DFT results

- monoclinic Hf₃S₄Te₂ (No. 12): HSE06+D3(BJ) formation energy -1.54 eV per atom
- AuAg6 (R-3m), at 7.5 GPa: r2SCAN density of states within about 0.2 eV of the Fermi level 0.259 states/eV per atom
- monoclinic TiPdAu₆ (No. 12), ε_[100] = +1%, uniaxial: r2SCAN lattice constant a 9.080 Å, lattice constant b 4.064 Å, lattice constant c 8.299 Å, density 16.38 g/cm³, mean distance to the nearest neighbour 2.840 Å, shortest distance from Ti to its first shell of neighbours 2.844 Å
- monoclinic Y₅ScSb₆ (No. 12): PET-OMat-S (machine-learned potential) volume 29.2 Å³ per atom
- orthorhombic Cd₂LuPt (No. 63): GAM (remark: doubtful: it includes the strain energy of another functional's geometry) formation energy -0.30 eV per atom
- Si3As4 (P-43m): r2SCAN volume 21.6 Å³ per atom
- tetragonal La₂ZrN₂Se₂ (No. 139): PBEsol lowest optical phonon at the zone centre (negative if imaginary) -252.8 cm⁻¹
- orthorhombic BaSi2 (Pnma), +2.4% biaxial strain in the (100) plane: PBEsol volume 28.9 Å³ per atom [experiment: unstrained BaSi2 (Pnma): volume 29.03 Å³/atom (diffraction)]